Computed values

formula & symmetry & system & experiment & method & remark & result \\
\hline
ZrRhAgSn & F-43m & - & - & DFT-r2SCAN & - & enthalpy of formation -0.47 eV atom⁻¹ \\
trigonal In$_4$Bi$_3$Ni$_5$ & P3m1 & - & - & DFT-r2SCAN & - & volumetric mass density 9.327 g/cc; average nearest-neighbor distance 2.638 Å; cell parameter a 4.206 Å; unit-cell edge length c 16.04 Å; average distance from the Bi site to its 14 nearest neighbors 3.542 Å \\
rhombohedral Mo$_3$W$_4$ & R$\bar{3}$m & (0001)-plane biaxial strain: +2.4% & - & DFT-HSE06 & - & mean atomic volume 16.1 Å³ per atom \\
orthorhombic GaPtV & Cmcm & - & - & DFT-r2SCAN & - & total magnetic moment per atom 0.00 μB per atom \\
tetragonal Al$_8$W & I4/mmm & ε$_{biax}$ = +2% in the (001) plane, all other strains zero & - & r²SCAN+rVV10 & - & electronic density of states near the Fermi level (within about 0.2 eV) 0.461 states/eV per atom; energy relative to the unstrained structure 9.491 meV per atom; average in-plane normal stress (+ tensile, − compressive) 4.663 GPa \\
CaRh3Ge2 & P6/mmm & - & - & DFT-HSE06 & - & VRH shear modulus G 82.62 GPa; E$_{Hill}$ 210.0 GPa; second-order elastic constant C$_{11}$ 235.0 GPa; second-order elastic constant C$_{12}$ 71.53 GPa; second-order elastic constant C$_{13}$ 121.8 GPa; second-order elastic constant C$_{33}$ 313.4 GPa \\
tetragonal Al$_2$Zr$_2$Sc$_4$SiC & I4/mmm & -1.2% strain applied along the [100] axis & - & DFT (LDA) & - & electronic density of states near the Fermi level (within about 0.2 eV) 0.479 states/eV per atom \\
InAl2Sb3 & Imm2 & +0.75% shear strain between [010] and [100] & - & DFT-r2SCAN & without LO-TO splitting & top zone-centre optical mode 311 1/cm \\
hexagonal MnU$_2$ & P6/mmm & - & - & DFT-PBEsol & without LO-TO splitting & top zone-centre optical mode 212 1/cm \\
tetragonal HgPt$_2$Sc & P4/mmm & - & - & DFT-r2SCAN & doubtful: differences from other cells or methods may come from unequal k-meshes, smearings or other settings & second-order elastic constant C$_{44}$ 40.04 GPa \\
trigonal TaHfSe$_3$Te & P3m1 & - & - & DFT-HSE06 & - & calculated bandgap 0.00 eV \\
orthorhombic trifluorophosphine (PF$_3$) & Ama2 & (100)-plane biaxial strain: +1.5% & - & r²SCAN+D3(BJ) & doubtful & m$_h$* (harmonic average over directions) 5.918 m0 \\
hcp iron & - & +3% strain applied along the [1$\bar{1}$00] axis & - & EAM (force field) & - & energy relative to the unstrained structure 1.772 meV per atom; uniaxial stress (tension positive) 1.895 GPa \\
trigonal Sn$_7$Nb$_{10}$ & P$\bar{3}$1m & - & - & DFT-r2SCAN & - & second-order elastic constant C$_{33}$ 224.1 GPa; second-order elastic constant C$_{44}$ 48.57 GPa; Poisson's ratio ν$_H$ in the Hill approximation 0.338; polycrystalline longitudinal sound velocity 5.116 km/s; isotropic aggregate V$_S$ 2.533 km/s; elastic Debye temperature θ$_D$ 313.8 K \\
cassiterite (stannic oxide) & - & - & band gap = 3.7 eV (n-type) & GW (G0W0@PBE) & - & calculated minimum vertical band gap 2.439 eV \\
triclinic C$_4$H$_4$GaI$_3$N$_2$ & P$\bar{1}$ & (001)-plane biaxial strain: +1.6% & unstrained C4H4GaI3N2 (P-1): volume = 19.56 Å³/atom (123 K, diffraction) & r²SCAN+D3(BJ) & - & mean atomic volume 19.9 Å³ per atom \\